First-principles data

r2SCAN+rVV10 predicts that At2 Zn1 (space group No. 164) has a computed band gap of 1.66 eV.
HSE06 gives Ga4 Mn1 Re3 Si4 (space group No. 107) (remark: doubtful: it includes the strain energy of another functional's geometry) an energy of mixing from ReGaSi and MnGaSi in the P4/nmm structure of 6.538 meV/atom.
PBEsol predicts that Cd2 Mg4 Se5 Te1 (space group No. 1) (ε_[001] = +2%, uniaxial) has a longest distance from Mg to its first shell of neighbours of 2.767 Å and a mean transverse strain of -0.704 %.
HSE06 gives Hg1 S1 Te3 Zn3 (space group No. 156) (under biaxial strain of +1.6% in the (10-10) plane) a computed smallest direct gap of 0.405 eV, an energy relative to the unstrained cell of 3.989 meV/atom and a mean in-plane stress, positive in tension of 1.409 GPa.
MS0 predicts that La2 P1 Te1 (space group No. 123) has a volume of 30.6 Å³/atom.
HISS gives Co4 Cr3 Ge2 (space group No. 164) (remark: doubtful: the cell isn't fully relaxed) a computed band gap of 0.00 eV.
LDA predicts that VGeSb (space group I4mm) (on the lattice of VGeAs) has a density of states within about 0.2 eV of the Fermi level of 0.415 states/eV per atom and a mean Fermi velocity of 3.486 10⁵ m/s.
HISS+SOC gives anti-K2NiF4-type Ca4Bi2O a computed band gap of 1.14 eV.
r²SCAN predicts that Ga2 S2 Te1 (space group No. 109) (ε_[100] = -3%, uniaxial) has an energy relative to the unstrained cell of 4.673 meV/atom and a uniaxial stress, positive in tension of -1.926 GPa.
LDA predicts that B2 PdIn (under biaxial strain of -2% in the (111) plane) (remark: without LO-TO splitting) has a highest zone-center phonon frequency of 169 cm-1.
r²SCAN gives Sn6STe5 (space group P-3m1) (-4.5% biaxial strain in the (10-10) plane, other dimensions held) a mean distance to the nearest neighbour of 3.001 Å, a shortest distance from Te to its first shell of neighbours of 3.058 Å and a longest distance from Te to its first shell of neighbours of 3.136 Å.
DD-PBE0+SOC predicts that chalcopyrite MgSiP2 has a computed smallest direct gap of 2.017 eV. Measurements on it find a band gap of 2.34 eV (chalcopyrite, UV-vis-NIR transmittance).
PBEsol gives Ba1 Bi1 I1 O2 (space group No. 107) a formation energy of -1.86 eV/atom.
r²SCAN gives Ba1 Hf1 N2 (space group No. 122) a hole mass (harmonic mean over directions) of 0.804 m_e.
MS1 predicts that Cd1 Li1 Rb1 S2 (space group No. 156) has a hole mass (harmonic mean over directions) of 0.774 m_e.
LDA gives Au1 Pt1 Sr4 (space group No. 123) a density of states within about 0.2 eV of the Fermi level of 0.621 states/eV per atom.